DFT results

compound, space group, case, functional, remark, result, expt.
InCaF6, Fm-3m, "+3% (001) biaxial strain, out-of-plane dimension fixed", PBEsol, "doubtful: the average over energy may be far from the value at the Fermi level itself, and can even change the other way", mean density of states in a window of roughly ±0.2 eV centred on EF 1.750 states/eV per atom, -
Ti3Se2Te4, P-6m2, -, r2SCAN+rVV10, -, mean density of states in a window of roughly ±0.2 eV centred on EF 0.415 states/eV per atom, -
2H-NbTe2, -, -, r2SCAN-L, -, mean density of states in a window of roughly ±0.2 eV centred on EF 1.047 states/eV per atom, -
GaAu4, I-42m, -, LDA, -, mean density of states in a window of roughly ±0.2 eV centred on EF 0.383 states/eV per atom, -
Ni2Ge, P4/nmm, (001)-plane biaxial strain: -1%, PBEsol, "doubtful: the average over energy may be far from the value at the Fermi level itself, and can even change the other way", mean density of states in a window of roughly ±0.2 eV centred on EF 0.263 states/eV per atom, -
Pd2RhFe, P4/mmm, -, PBEsol, -, mean density of states in a window of roughly ±0.2 eV centred on EF 0.906 states/eV per atom; avg. Fermi velocity vF 3.378 10⁵ m/s; spin polarization near the Fermi level -6.94 %; GH 95.55 GPa; Young's modulus (Voigt–Reuss–Hill average) 250.2 GPa; elastic stiffness constant C11 300.4 GPa, -
CuYbGe, P6_3/mmc, -, LDA (VWN), -, mean density of states in a window of roughly ±0.2 eV centred on EF 1.540 states/eV per atom, -
Zn2PdY3, P4/mmm, "+2.4% uniaxial deformation along [001], cell otherwise fixed", r²SCAN, -, "mean density of states in a window of roughly ±0.2 eV centred on EF 0.651 states/eV per atom; strain energy 4.001 meV/atom; uniaxial stress (+ tensile, − compressive) 2.522 GPa", -
Pd3Co, Pmmn, using the CoNi3 cell parameters, r²SCAN, -, mean density of states in a window of roughly ±0.2 eV centred on EF 0.730 states/eV per atom; spin polarization near the Fermi level -68.15 %; largest on-site spin moment 2.011 μB, "unstrained Pd3Co (alloy, Fm-3m): ordered moment 2 μB (for Co, neutron diffuse scattering)"
MoRu6, C2/m, -2.4% biaxial strain in the (001) plane, LDA, -, mean density of states in a window of roughly ±0.2 eV centred on EF 1.028 states/eV per atom, -
Hf3Ge2, P4/mbm, at 7.5 GPa, HSE06, -, mean density of states in a window of roughly ±0.2 eV centred on EF 0.482 states/eV per atom, -
GaB2, P6/mmm, -, PBEsol+SOC, -, mean density of states in a window of roughly ±0.2 eV centred on EF 0.156 states/eV per atom, -
Hg4Sr2Ba, Immm, "-4.5% (001) biaxial strain, out-of-plane dimension fixed", HSE06, -, mean density of states in a window of roughly ±0.2 eV centred on EF 0.618 states/eV per atom; strain energy 26.75 meV/atom; avg. in-plane stress (+ = tension) -3.118 GPa, -
L11 PtCu, R-3m, -0.8% biaxial strain in the (10-10) plane, r2SCAN+rVV10, -, mean density of states in a window of roughly ±0.2 eV centred on EF 0.396 states/eV per atom; avg. Fermi velocity vF 7.862 10⁵ m/s, -
Ir3P2, P-4m2, -, r2SCAN+rVV10, -, mean density of states in a window of roughly ±0.2 eV centred on EF 0.591 states/eV per atom, -
CuLaO3, R-3c, [0001] axis strained uniaxially by -2%, PBEsol, -, "mean density of states in a window of roughly ±0.2 eV centred on EF 0.272 states/eV per atom; strain energy 3.003 meV/atom; uniaxial stress (+ tensile, − compressive) -4.042 GPa", -
Al4Ni5Mo, P4/mmm, (001)-plane biaxial strain: +1.5%, HSE06, -, mean density of states in a window of roughly ±0.2 eV centred on EF 0.370 states/eV per atom, -
GaNi2W, P4/mmm, -, r²SCAN, -, mean density of states in a window of roughly ±0.2 eV centred on EF 0.808 states/eV per atom; avg. Fermi velocity vF 4.019 10⁵ m/s; GH 87.50 GPa; Young's modulus (Voigt–Reuss–Hill average) 232.1 GPa; elastic stiffness constant C11 348.8 GPa; elastic stiffness constant C12 151.1 GPa, -
Fe2RhRuP4, Pm, -, LAK, doubtful, mean density of states in a window of roughly ±0.2 eV centred on EF 0.202 states/eV per atom; spin polarization near the Fermi level -38.55 %; largest on-site spin moment 1.178 μB, -
Nb4W5, I4/mmm, +1.2% uniaxial strain along [110], HSE03, -, mean density of states in a window of roughly ±0.2 eV centred on EF 0.539 states/eV per atom, -
Cu3IrTa4, Pmmm, -, rev-vdW-DF2, -, mean density of states in a window of roughly ±0.2 eV centred on EF 0.756 states/eV per atom, -
Ga4PBi3, R3m, using the Ga4AsBi3 cell parameters, optB88-vdW, -, mean density of states in a window of roughly ±0.2 eV centred on EF 0.117 states/eV per atom, -
LuPd5Al4, P4/mmm, -, PBEsol, doubtful, mean density of states in a window of roughly ±0.2 eV centred on EF 0.377 states/eV per atom, -
PbHg4SSe4, R3m, -, mBEEF, -, mean density of states in a window of roughly ±0.2 eV centred on EF 0.331 states/eV per atom, -
α-AuTi, -, (110)-plane biaxial strain: +3%, r²SCAN, -, mean density of states in a window of roughly ±0.2 eV centred on EF 0.520 states/eV per atom; avg. Fermi velocity vF 4.187 10⁵ m/s; strain energy 25.34 meV/atom; avg. in-plane stress (+ = tension) 7.680 GPa, -
karelianite (V2O3), -, at 6 GPa, SCAN+rVV10, -, mean density of states in a window of roughly ±0.2 eV centred on EF 0.465 states/eV per atom; spin polarization near the Fermi level 100 %; largest on-site spin moment 1.883 μB, V2O3 (R-3c) at ambient pressure: ordered moment 1.2 μB (for V)
Cu6Pt, Fmmm, using the CoCu6 cell parameters, PBEsol, -, mean density of states in a window of roughly ±0.2 eV centred on EF 0.315 states/eV per atom, -
MnCu5Sb, P4/mmm, -, HSE06, -, mean density of states in a window of roughly ±0.2 eV centred on EF 0.283 states/eV per atom; spin polarization near the Fermi level -2.72 %; largest on-site spin moment 4.277 μB, -
CrV4, R-3m, [0001] axis strained uniaxially by -1%, PBEsol, -, "mean density of states in a window of roughly ±0.2 eV centred on EF 1.424 states/eV per atom; strain energy 0.601 meV/atom; uniaxial stress (+ tensile, − compressive) -1.216 GPa", -
WScF6, Fm-3m, -, WC, -, mean density of states in a window of roughly ±0.2 eV centred on EF 1.338 states/eV per atom, -
AuNb3, Pm-3n, (001)-plane biaxial strain: -3.6%, WC, -, mean density of states in a window of roughly ±0.2 eV centred on EF 1.333 states/eV per atom, -
CrMn2Al5, I4/mmm, -, HSE06, -, mean density of states in a window of roughly ±0.2 eV centred on EF 0.254 states/eV per atom; spin polarization near the Fermi level -29.03 %; largest on-site spin moment 3.741 μB, -